Simulation summary

Experimentally, RbCdF3 (Pm-3m) has a shear modulus of 25.7 GPa (cubic perovskite, 298 K, Hill average of single-crystal elastic constants, ultrasonic pulse), a C11 of 109.6 GPa, a C12 of 37.3 GPa, a C44 of 20.4 GPa and a Poisson's ratio of 0.316 (perovskite (cubic), 298 K, Hill average from single-crystal constants, ultrasonic pulse). We ran LDA+U on cubic RbCdF3 in Pm-3m and found that its shear modulus (Hill average) is 26.58 GPa, its Young's modulus (Hill average) is 71.27 GPa, its elastic constant C11 is 146.4 GPa, its elastic constant C12 is 38.79 GPa, its elastic constant C44 is 15.88 GPa and its Poisson's ratio (Hill average) is 0.341.
When Ga₂AlPAs₂ in P3m1 (biaxially strained by -0.75% in the (112̄0) plane) is calculated with DFT (PBEsol) (remark: doubtful), the electron effective mass is 0.07 m_e.
When MnB4 in Immm (spins ferromagnetic) is calculated with DFT (PBEsol), the magnetic moment is 0.1 μB/atom.
We ran DFT (PBE) on wolframite-type NiWO₄ (biaxially strained by +0.75% in the (001) plane) and found that its electron effective mass is 0.98 m_e.
When In₂PAs in P4̄m2 is calculated with RPBE, the lowest optical phonon at the zone centre (negative if imaginary) is 59.49 cm⁻¹.
We ran DFT (PBEsol) on TaW₂ in Fmmm and found that its density of states within about 0.2 eV of the Fermi level is 0.438 states/eV per atom, its mean Fermi velocity is 7.847 10⁵ m/s, its Drude plasma energy (mean over directions) is 7.198 eV and its resistivity times mean free path, ρλ (mean over directions) is 8.823 10⁻¹⁶ Ω m².
We ran r2SCAN meta-GGA on rhombohedral NaNbO₃ in R3c and found that its shear modulus (Hill average) is 52.71 GPa, its Young's modulus (Hill average) is 137.8 GPa, its elastic constant C11 is 219.7 GPa, its elastic constant C12 is 78.74 GPa, its elastic constant C13 is 68.98 GPa and its elastic constant C33 is 199.7 GPa.
We ran DFT (PBE) on K₂TaNbSe₆ in P4/mmm (remark: doubtful: it includes the strain energy of another functional's geometry) and found that its formation energy is -0.8 eV/atom.
We ran DFT (PBEsol) on SrCo2Ge2 in I4/mmm (on the lattice of LaCo2Ge2) and found that its resistivity times mean free path, ρλ (along c) is 16.07 10⁻¹⁶ Ω m².
We ran rSCAN on Pb₃ZrNb₂O₉ in P4/mmm and found that its volume is 14 Å³/atom.
When Ge₃Si₇ in Imm2 (biaxially strained by -1.6% in the (001) plane) is calculated with GFN1-xTB (tight binding), the volume is 22 Å³/atom.
We ran DFT (PBEsol) on Pb₃C₂Ge in Imm2 and found that its formation energy is 1.1 eV/atom.